Computed values

[HSE06@PBE] RbInS2 in I-42d, #122, at a pressure of 3 GPa: calculated band gap = 2.84 eV
[GW (G0W0@LDA)] 2H-Si, (0001) plane strained biaxially by +4.5%, remaining dimensions unchanged: calculated band gap = 0.88 eV; vs measured: unstrained Si (4H, P63/mmc): optical gap = 1.2 eV (single crystal)
[HSE06@PBE] defect chalcopyrite HgGa2S4, +2% strain along the [001] axis, no transverse cell relaxation: calculated band gap = 2.64 eV; vs measured: unstrained HgGa2S4 (defect chalcopyrite, I-4): band gap = 2.84 eV (298 K)
[HSE06@PBE] ordered GaP0.5As0.5 in P3m1, #156, (10-10) plane strained biaxially by -2%: calculated band gap = 1.41 eV; vs measured: unstrained GaP0.5As0.5 (alloy, F-43m): band gap = 2.0 eV (300 K)